CrPS4 (space group C2/m)
functional: rVV10
largest single-site spin moment (m_max): 2.593 Bohr magnetons
measured: ordered moment = 2.8 μB (for Cr, 3 K, neutron powder diffraction)

VSnS4 (space group P2/m, No. 10)
functional: DFT-LDA
largest single-site spin moment (m_max): 0.519 Bohr magnetons

rutile MnF2 (space group P42/mnm)
functional: PBEsol+U
largest single-site spin moment (m_max): 4.682 Bohr magnetons
measured: ordered moment = 5 μB (rutile, for Mn)

β-CrPO4 (space group Cmcm)
functional: r2SCAN meta-GGA
remark: not the ground state
largest single-site spin moment (m_max): 2.862 Bohr magnetons
measured: ordered moment = 2.55 μB (for Cr, 5 K, powder neutron diffraction)

Rb2PdC2 (space group P-3m1), B substituting for C, under -0.75% of biaxial strain in the (0001) plane, 1 in 12
functional: r2SCAN meta-GGA
largest single-site spin moment (m_max): 0.233 Bohr magnetons

Zn4Si3GeN8 (space group P1, No. 1), neutral missing Si atom (VSi) (site 2 of 3), 32-atom host supercell
functional: r2SCAN meta-GGA
remark: doubtful
largest single-site spin moment (m_max): 0.570 Bohr magnetons

Si2GeSn (space group P3m1, No. 156), Ga at the Si position (GaSi) (next to 1 Si and 3 Sn), 1 out of 18
functional: HSE06 hybrid DFT
largest single-site spin moment (m_max): 0.131 Bohr magnetons

CsCl-type CsI, neutral I interstitial (I_i), 32-atom host supercell
functional: DFT (PBE)
largest single-site spin moment (m_max): 0.228 Bohr magnetons

MnBi2Te4 (space group R-3m, No. 166), sheet, number of layers: 2
functional: DFT-LDA
largest single-site spin moment (m_max): 4.409 Bohr magnetons

In3Ga2AlP6 (space group Cm, No. 8), Pb at the Ga position (PbGa) (site 2 of 2), 1 out of 6
functional: B3LYP
largest single-site spin moment (m_max): 0.104 Bohr magnetons

KCrAs2S7 (space group C2, No. 5)
functional: PBEsol0
largest single-site spin moment (m_max): 2.933 Bohr magnetons

TiVO4 (space group Pc), (010) surface, 9.1 Å film
functional: r2SCAN meta-GGA
largest single-site spin moment (m_max): 1.190 Bohr magnetons

ThCr2B6 (space group Immm, No. 71), F at the B position (FB) (site 2 of 2), 16.7% F substitution
functional: r²SCAN+rVV10
remark: doubtful: differences from other cells or methods may come from unequal k-meshes, smearings or other settings
largest single-site spin moment (m_max): 1.107 Bohr magnetons

CoMg2Zn2O5 (space group Imm2, No. 44)
functional: LAK
largest single-site spin moment (m_max): 2.682 Bohr magnetons

MnHgSeTe (11-20) (space group P3m1, No. 156), d_slab = 4.4 Å
functional: HSE06 hybrid DFT
remark: not the ground state
largest single-site spin moment (m_max): 4.485 Bohr magnetons

Pb6Zr3Ti3O17Cl (space group Cm, No. 8)
functional: DFT (PBE)
remark: doubtful
largest single-site spin moment (m_max): 0.097 Bohr magnetons

Cs2NaCoF6 (space group R-3m, No. 166)
functional: r2SCAN meta-GGA
largest single-site spin moment (m_max): 3.118 Bohr magnetons

CrBr2 (space group C2/m, No. 12)
functional: PBE+D3(BJ)
remark: not the ground state
largest single-site spin moment (m_max): 3.478 Bohr magnetons

H2CrO2 (space group Cmc2_1, No. 36), sheet, number of layers: 2
functional: r²SCAN+rVV10
remark: not the ground state
largest single-site spin moment (m_max): 3.017 Bohr magnetons

FeSiO3 (space group C2/c), (001) surface, 5.0 Å film
functional: DFT-LDA
largest single-site spin moment (m_max): 3.758 Bohr magnetons

In6TeSe3S2, Bi substituting for S in a sheet, 1 in 6
functional: r²SCAN+D3(BJ)
largest single-site spin moment (m_max): 0.139 Bohr magnetons

CrBr3 (space group R-3), sheet, 1 layer
functional: DFT-LDA
largest single-site spin moment (m_max): 3.227 Bohr magnetons

LiAgReI6 (space group R3, No. 146), sheet, 1 ML
functional: r2SCAN meta-GGA
largest single-site spin moment (m_max): 2.265 Bohr magnetons

CdCl2-type CoCl2 (space group R-3m)
functional: LAK
largest single-site spin moment (m_max): 2.666 Bohr magnetons
measured: ordered moment = 3 μB (for Co, neutron diffraction)

PbMnCl2I2 (space group P2/m, No. 10)
functional: r2SCAN meta-GGA
largest single-site spin moment (m_max): 4.519 Bohr magnetons

HfZrVTiO8 (space group Cmm2)
functional: PBEsol+U
largest single-site spin moment (m_max): 1.024 Bohr magnetons

Eu2HgCd (space group I4/mmm, No. 139)
functional: DFT (PBE)
largest single-site spin moment (m_max): 6.586 Bohr magnetons

CeAgSb2 (100) (space group P4/nmm, No. 129), d_slab = 8.7 Å
functional: DFT (PBEsol)
largest single-site spin moment (m_max): 0.793 Bohr magnetons

Lu2MnS4 thiospinel
functional: DFT (PBE)
largest single-site spin moment (m_max): 4.667 Bohr magnetons

ε-FeSi (001) (space group P2_13, No. 198), d_slab = 8.8 Å
functional: DFT (PBEsol)
largest single-site spin moment (m_max): 1.552 Bohr magnetons

Ga6AsN5 (space group P31m, No. 157), Pb at the Ga position (PbGa) (site 2 of 3), 1 out of 18
functional: DFT-LDA
largest single-site spin moment (m_max): 0.117 Bohr magnetons

MgO, (10-10) film, about 14 Å thick, with Ni for the outermost Mg
functional: DFT (PBEsol)
largest single-site spin moment (m_max): 1.446 Bohr magnetons